DFT results

Formula, Symmetry, Case, Method, Remark, Result, lab value
K2NaLiZn2S4, C222, -, TASK, doubtful, hole mass (harmonic mean over directions) 1.324 m_e, -
infinite-layer SrCuO2, P4/mmm, -, r2SCAN meta-GGA, -, "density of states within about 0.2 eV of the Fermi level 0.174 states/eV per atom; mean Fermi velocity 6.893 10⁵ m/s; Drude plasma energy (mean over directions) 4.124 eV; Drude plasma energy (in the basal plane) 5.043 eV; resistivity times mean free path, ρλ (mean over directions) 20.55 10⁻¹⁶ Ω m²; resistivity times mean free path, ρλ (in the basal plane) 13.74 10⁻¹⁶ Ω m²", -
W5MoN6, P-62m, -, optB88-vdW, doubtful: it includes the strain energy of another functional's geometry, energy of formation -0.3 eV/atom, -
TiCoPtAl, I-4m2, -, EAM (force field), doubtful: it relaxed to a cell whose proportions differ from the given one's by over 8%, lowest optical phonon at the zone centre (negative if imaginary) 144.3 cm⁻¹, -
MgTlSbCl6, P312, -, DFT-LDA, doubtful: it relaxed to a cell whose proportions differ from the given one's by over 8%, elastic constant C44 9.93 GPa; Poisson's ratio (Hill average) 0.374; longitudinal speed of sound in a polycrystal 2.898 km/s; transverse speed of sound in a polycrystal 1.301 km/s; elastic Debye temperature 144.2 K, -
Sc3Co2Ni, P4/mmm, -, rVV10, -, theoretical band gap 0.0 eV, -
Cs3Au2Br, Immm, at 4 GPa, DFT-LDA, -, volume 33 Å³/atom, -
Ti5Ru, Cmmm, -, optB86b-vdW, -, density of states within about 0.2 eV of the Fermi level 1.281 states/eV per atom, -
Ca3GaO, Pm-3m, -1.6% biaxial strain in the (001) plane, r2SCAN+rVV10, "doubtful: the k-mesh, or the interpolation on it, may be too coarse", volume 21 Å³/atom, -
TiTa3V2N6, R32, on the lattice of TiTa3Nb2N6, HSE06 hybrid DFT, -, density of states within about 0.4 eV of the Fermi level 0.270 states/eV per atom, -
PS2, C2/m, -, r2SCAN+D3(BJ), -, mean distance from the P site to its 5 nearest neighbours 2.411 Å, -
In2S3, R-3c, +1.5% shear strain between [0001] and [1-100], DFT-LDA, without LO-TO splitting, top optical phonon 349 cm-1, "unstrained In2S3 (tetragonal defect spinel, I41/amd): highest zone-centre phonon 367 cm⁻¹ (Raman scattering)"
InAlPSb, Pmc21, -, HISS+SOC, -, hole mass (harmonic mean over directions) 0.234 m_e; shear modulus (Hill average) 36.42 GPa; Young's modulus (Hill average) 92.69 GPa; highest zone-centre vibration of the computed cell 438.6 cm⁻¹; Poisson's ratio (Hill average) 0.273; Vickers hardness (empirical estimate) 5.499 GPa, -
Ba3SeTe2, Immm, -, rev-vdW-DF2, doubtful, mean electron mass 0.33 m_e, -
Al5Zn, P-6m2, -, DFT-LDA, -, density of states within about 0.2 eV of the Fermi level 0.354 states/eV per atom, -
Mn2InGe, I4mm, -, r2SCAN+rVV10, -, net moment 1.7 μB/atom, -
LiC2O2, C2/m, -, HSE06 hybrid DFT, -, volume 11 Å³/atom, -
ZnGa2SiAs4, I-42m, -1% biaxial strain in the (100) plane, HISS, -, lowest optical phonon at the zone centre (negative if imaginary) 87.27 cm⁻¹, -
Cs3KAg4O4, P1, -, DFT (PBEsol), -, volume 28 Å³/atom, -
Hf2ZrSe6, Cm, -, PET-MAD-S 1.6 (machine-learned potential), -, energy of formation -1.5 eV/atom, -
K2LiP, R3m, -, PET-MAD-S 1.6 (machine-learned potential), doubtful: it relaxed to a cell whose proportions differ from the given one's by over 8%, volume 29 Å³/atom, -
ZrW2S5Se, Cm, +0.75% biaxial strain in the (001) plane, rVV10, -, theoretical band gap 0.0 eV, -
Mg2OS, Pmmn, at 4 GPa, r2SCAN meta-GGA, -, volume 13 Å³/atom, -
Tl2Ga2Se3Te, R3m, +2.4% biaxial strain in the (0001) plane, rVV10, without LO-TO splitting, top optical phonon 248 cm-1, -
LiCd2AlSe4, I-4, at 4 GPa, HLE16, -, mean electronic relative permittivity 4.605; long-wavelength refractive index (mean over directions) 2.146; birefringence (extraordinary less ordinary index) -0.031, -
InGa3N3As, Cm, -, DFT (PBEsol), -, density of states within about 0.2 eV of the Fermi level 0.076 states/eV per atom; shear modulus (Hill average) 51.06 GPa; Young's modulus (Hill average) 134.3 GPa; Poisson's ratio (Hill average) 0.315; Vickers hardness (empirical estimate) 7.709 GPa; longitudinal speed of sound in a polycrystal 5.549 km/s, -
ZnIn2S2Se2, P1, -, r2SCAN meta-GGA, -, volume 26 Å³/atom, -
Sr2AuP, Fm-3m, -, DFT (PBEsol), -, energy of formation -0.9 eV/atom, -
ε-Ag3Sn, Pmmn, +1% biaxial strain in the (001) plane, DFT (PBEsol), -, volume 18 Å³/atom, unstrained Ag3Sn (Pmmn): volume 18.49 Å³/atom (diffraction)
KGeP, R3m, -, r2SCAN+rVV10, -, hole mass (harmonic mean over directions) 0.395 m_e, -
SnSi11, P-4m2, -, PET-OMat-S (machine-learned potential), without LO-TO splitting, top optical phonon 493 cm-1, -
phi-AgIn2, -, -4.5% biaxial strain in the (110) plane, DFT-LDA, -, volume 20 Å³/atom, unstrained AgIn2 (I4/mcm): volume 22.17 Å³/atom (diffraction)